Simulation summary

InBa2O3Br [P4/nmm], under biaxial strain of +2% in the (001) plane | r2SCAN+D3(BJ) (remark: without LO-TO splitting) | highest optical phonon frequency at Γ 594 1/cm
Pd5AuCu2 [I4/mmm] | MACE-MPA-0 (machine-learned potential) (remark: without LO-TO splitting) | highest optical phonon frequency at Γ 228 1/cm
AuBSe2 [I-42d] | SOGGA11 (remark: without LO-TO splitting) | highest optical phonon frequency at Γ 573 1/cm
TlCs4Cl5 [I4], -1.2% [100] uniaxial strain | DFT (r2SCAN) (remark: without LO-TO splitting) | highest optical phonon frequency at Γ 127 1/cm
1T-PdSe2, +2% [0001] uniaxial strain | MACE-MPA-0 (machine-learned potential) (remark: without LO-TO splitting) | highest optical phonon frequency at Γ 193 1/cm; vs lab value: unstrained PdSe2 (orthorhombic puckered pentagonal layered, Pbca): highest zone-centre phonon = 271.5 cm⁻¹ (300 K, Raman)
AlNiAs [F-43m] | DFT-PBEsol (remark: without LO-TO splitting) | highest optical phonon frequency at Γ 279 1/cm
Al3Ga2InSb6 [P3m1], P = 1 GPa | hybrid DFT (HSE06) (remark: without LO-TO splitting) | highest optical phonon frequency at Γ 339 1/cm
Br2ICl [C2/m], under biaxial strain of -1.5% in the (001) plane | r2SCAN+D3(BJ) (remark: without LO-TO splitting) | highest optical phonon frequency at Γ 261 1/cm